Computed values

DFT (r2SCAN) predicts that PtSiS (P213) has a bulk modulus of 159 GPa.
DFT (r2SCAN) gives Mg3Al2O6 (C2/m) a bulk modulus of 167 GPa.
DFT (r2SCAN) gives yttrium orthoaluminate (Imma) a bulk modulus of 207 GPa. Measurements on YAlO3 (Pnma) find a bulk modulus of 192 GPa.
DFT (r2SCAN) gives cotunnite tantalum oxynitride a bulk modulus of 347 GPa.
DFT (r2SCAN) gives Rh7B3 (P63mc) a bulk modulus of 258 GPa.
DFT (r2SCAN) predicts that rock-salt NaF (Fm-3m) has a bulk modulus of 55 GPa. Experimentally, it has a bulk modulus of 46.5 GPa (NaCl structure, 298 K, adiabatic).
DFT (r2SCAN) gives LiSr2CuO4 (I4/mmm) a bulk modulus of 100 GPa.
DFT (r2SCAN) predicts that α-Al2O3 (R-3c) has a bulk modulus of 256 GPa. When Al2O3 (R-3c) is measured, the bulk modulus is 239 GPa (powder, X-ray diffraction under hydrostatic compression).
DFT (r2SCAN) gives SrBeO2 (I-42d) a bulk modulus of 130 GPa.
DFT (r2SCAN) predicts that Heusler Cu2ZrAl has a bulk modulus of 141 GPa.
r²SCAN+rVV10 gives HgUO4 (Cmmm) a bulk modulus of 86 GPa.
DFT (r2SCAN) predicts that ScBeAlC2 (P3m1) has a bulk modulus of 184 GPa.
DFT (r2SCAN) gives NdPaN2Se (P2/m) a bulk modulus of 120 GPa.
DFT (r2SCAN) gives LiAlSi2N4 (I-4) a bulk modulus of 203 GPa.
DFT (r2SCAN) predicts that ZnSc2Ga2O7 (R3m) has a bulk modulus of 193 GPa.
DFT (r2SCAN) gives BaY2NiO5 (P4/mbm) (non-spin-polarized) a bulk modulus of 155 GPa.